Computed values

* ZrGeSi2O8 [C2, no. 5]: MS2 electron effective mass 0.62 m0
* InGaN2 [Pmn21], -1% uniaxial strain along [010]: DFT-PBE strain energy 0.923 meV per atom, σ_uniaxial (tensile > 0) -2.047 GPa
* ZrTaC2 [Pmm2, no. 25]: WC density of electronic states g(E) within roughly 0.2 eV on either side of the Fermi level 0.682 states/eV per atom, average Fermi velocity 3.127 10⁵ m/s
* gallium phosphide (GaP) [P-6m2, no. 187]: GFN1-xTB (tight binding) G_VRH 22.75 GPa, E_VRH 61.92 GPa, E − E_ZB 499.7 meV per atom, Poisson's ratio ν_H in the Hill approximation 0.361, longitudinal sound velocity v_l (polycrystalline) 4.937 km s⁻¹, transverse sound velocity v_t of the polycrystalline aggregate 2.302 km s⁻¹ [measured: GaP (F-43m): shear modulus = 55.3 GPa (isotropic average of measured elastic constants), Young's modulus = 140 GPa, Poisson's ratio = 0.31 (single crystal), longitudinal speed of sound = 6.32 km/s (298 K), transverse speed of sound = 3.75 km/s]
* Ga3AlIn2N6 [P31m], +3% uniaxial strain along [1-100], other dimensions held: mBJ directionally averaged hole effective mass (harmonic mean) 0.568 m0
* CuTe2Br, two-dimensional (2D) nanosheet, in the unit cell of CuTe2Cl: revPBE+D3(BJ) conduction band minimum below the vacuum level 3.95 eV
* Ag3CuNi2Sn2 [Pm], +2% uniaxial strain along [001], other dimensions held: DFT-PBEsol computed energy gap 0.00 eV
* half-Heusler DyPtBi, +1% (001) biaxial strain: LDA (VWN) (remark: doubtful: the cells may be in different spin or electronic states, so their differences needn't come from the stated change) net magnetization 1.61 μB per atom
* ordered W0.25Mo0.75S1.5Se0.5 [P-6m2, no. 187], +2.25% strain applied along the [11-20] axis: GFN1-xTB (tight binding) electron effective mass 0.80 m0
* Zr3Mo3GaSn [R3], at 6 GPa: r2SCAN+rVV10 density of electronic states g(E) within roughly 0.2 eV on either side of the Fermi level 0.999 states/eV per atom
* Sr2InVS6 [Pmm2, no. 25]: DFT-r2SCAN cell volume per atom 24.8 Å³/atom
* rammelsbergite (nickel diarsenide) [Pnnm, no. 58]: DFT-PBEsol cell volume per atom 16.1 Å³/atom [measured: volume = 16.29 Å³/atom (diffraction)]
* ordered ScTa0.5Nb0.5Se3 [R3, no. 146], +2% (0001) biaxial strain: SevenNet-0 (machine-learned potential) cell volume per atom 23.4 Å³/atom
* ordered W0.5Mo0.5O3 [Pm, no. 6], -1% (001) biaxial strain: rev-vdW-DF2 (remark: doubtful) electron effective mass 0.62 m0
* InAl5N6 [P3m1, no. 156]: DFT-PBEsol lowest q = 0 optical phonon frequency ν_opt (minus sign if imaginary) 76.75 cm^-1, average ε_∞ 5.112, orientationally averaged refractive index in the long-wavelength limit 2.261
* CaSnF6 [R-3]: revPBE computed lowest direct bandgap 5.557 eV